DFT results

With r2SCAN+rVV10, we obtain for monoclinic AuNiTe [C2/m] (no spin) a volume of 18.0 Å³/atom. With r²SCAN, we obtain for orthorhombic In2CuGe2N5 [Cmc2_1] a volume of 13.5 Å³/atom. Calculations on triclinic MnSr2OS3 [P1] with r²SCAN yield a volume of 22.0 Å³/atom. With r2SCAN+U, we obtain for monoclinic Co9Cu3O16 [Cm] a volume of 9.3 Å³/atom. Calculations on LiBe4H4(BH4)5 [I-4] with r²SCAN yield a volume of 10.0 Å³/atom. Calculations on orthorhombic YCa2P [Immm] with r²SCAN yield a volume of 33.9 Å³/atom. Calculations on triclinic Bi2SiTe5 [P-1] with r2SCAN+rVV10 yield a volume of 34.0 Å³/atom. With r2SCAN+U, we obtain for orthorhombic Ti7LaO12 [Pca2_1] a volume of 11.8 Å³/atom. Calculations on monoclinic MoGaSbSe5 [P2_1/c] with r2SCAN+rVV10 yield a volume of 25.1 Å³/atom. With r2SCAN+rVV10, we obtain for NiTiC12F6 [P-3] a volume of 10.0 Å³/atom. With r²SCAN, we obtain for orthorhombic GaPt2Co4Fe [Amm2] a volume of 12.6 Å³/atom. Calculations on LiIr2H6 [Fm-3m] with r²SCAN yield a volume of 8.6 Å³/atom. With r2SCAN+rVV10, we obtain for corundum-type indium sesquioxide [R-3c] a volume of 12.6 Å³/atom. Measurements on it find a volume of 12.61 Å³/atom (diffraction). With r2SCAN+rVV10, we obtain for AlSnAsO4 [P1] a volume of 12.9 Å³/atom. Calculations on tetragonal CuMn3KAs3 [P4mm] with r²SCAN yield a volume of 21.1 Å³/atom. Calculations on rhombohedral Bi2PbAg2Ba2Te4 [R-3m] with r2SCANh yield a volume of 36.7 Å³/atom. Calculations on wurtzite beryllium telluride (no spin) with r2SCAN+rVV10 yield a volume of 22.4 Å³/atom. Calculations on hexagonal Mn3W2Zr2 [P6/mmm] with r²SCAN yield a volume of 16.2 Å³/atom. Calculations on SnSi5 [P4/nmm] with r²SCAN yield a volume of 27.7 Å³/atom. Calculations on tetragonal Ca4SrSi2 [I4/mmm] with r²SCAN yield a volume of 34.4 Å³/atom. Calculations on trigonal MnMgCaP2 [P3m1] with r²SCAN yield a volume of 20.7 Å³/atom. Calculations on orthorhombic Cu2NiGeP4 [Pmn2_1] with r2SCAN+rVV10 yield a volume of 15.2 Å³/atom. With r²SCAN, we obtain for SrSc2IrO6 [P21/c] a volume of 12.4 Å³/atom. With r2SCAN+U+rVV10, we obtain for orthorhombic Fe2OAs4F25 [Pmc2_1] a volume of 13.1 Å³/atom. With r²SCAN, we obtain for tetragonal Ga3LaO6 [I4_1/acd] a volume of 12.2 Å³/atom. Calculations on monoclinic Ni3WP4 [P2_1/m] with r2SCAN+rVV10 yield a volume of 12.8 Å³/atom. Calculations on beta-gallium monosulfide [P6_3/mmc] (no spin) with r2SCAN+rVV10 yield a volume of 21.6 Å³/atom. In the lab, GaS (P63/mmc) shows a volume of 21.57 Å³/atom (diffraction). With HSE06, we obtain for orthorhombic CoRb2O3 [Cmce] a volume of 19.3 Å³/atom. With r²SCAN, we obtain for monoclinic InCu5O4 [P2/c] a volume of 12.2 Å³/atom. Calculations on triclinic MoCu5O4 [P-1] with r²SCAN yield a volume of 11.3 Å³/atom. With r²SCAN, we obtain for cubic Ir3MnNb2Mg2 [Pn-3m] a volume of 15.6 Å³/atom. With r2SCAN+U, we obtain for orthorhombic molybdenum(V) oxide [Cccm] a volume of 19.6 Å³/atom.